DFT results

Compound & Symmetry & experiment & Theory & Volume [Å³ per atom] \\
\hline
Li$_7$O$_2$Br$_2$Cl & I4/mmm & - & r²SCAN & 13.5 \\
Ag$_4$P$_2$S$_7$ & C2/c & volume 21.02 Å³/atom (diffraction) & r²SCAN & 21.4 \\
MgCu$_{2}$SiTe$_{4}$ & I$\bar{4}$2m & - & r²SCAN & 27.8 \\
Hg$_3$Bi$_4$Sb$_2$ & P$\bar{1}$ & - & r2SCAN+rVV10 & 30.7 \\
Li2Pb5Cl12 & C2/m & - & r2SCAN+rVV10 & 27.0 \\
Sr$_2$Pt$_2$In & C2/c & volume 24.86 Å³/atom (diffraction) & r2SCAN+rVV10 & 24.8 \\
Lu$_6$Ge$_4$O$_{17}$ & P2/c & volume 13.47 Å³/atom (diffraction) & r²SCAN & 13.6 \\
Ca$_2$SiO$_4$ & Imma & Ca2SiO4 (P21/c): volume 12.32 Å³/atom (diffraction) & r2SCAN+rVV10 & 12.4 \\
AlAsO$_3$ & Pnma & - & rev-vdW-DF2 & 9.9 \\
HfWSi & P-62m & - & r²SCAN & 16.3 \\
InMo$_3$Te$_3$ & P6$_3$/m & - & r²SCAN & 26.2 \\
CuGa$_3$As$_2$Te$_2$ & P$\bar{4}$m2 & - & r²SCAN & 24.9 \\
CsBaVSe$_4$ & P2$_1$/m & - & r2SCAN+rVV10 & 32.6 \\
Hg$_8$Cd$_7$TiO$_{16}$ & C2/m & - & HSE & 16.1 \\
YCuOSe & P4/nmm & - & HSEsol & 15.9 \\
Fe2Zn & P-3m1 & - & r²SCAN & 12.5 \\
K$_2$Re$_3$S$_6$ & C2/c & volume 21.43 Å³/atom (diffraction) & r2SCAN+rVV10 & 21.4 \\
KBiGeTe3 & P3m1 & - & r²SCAN & 33.7 \\
Sr$_2$Pd$_2$Sb & C2/c & - & r2SCAN+rVV10 & 24.7 \\
La$_7$Ag$_8$RhO$_{16}$ & R$\bar{3}$m & - & B3LYP & 19.1 \\
Cd$_2$V$_2$O$_7$ & P$\bar{1}$ & volume 12.79 Å³/atom (296 K, diffraction) & r²SCAN & 12.8 \\
Pd16PbSi15 & Cm & - & r²SCAN & 15.2 \\
Y5Tl2Te2 & Cmce & - & r²SCAN & 28.6 \\
In$_{31}$NbS$_{32}$ & Cm & - & r²SCAN & 24.4 \\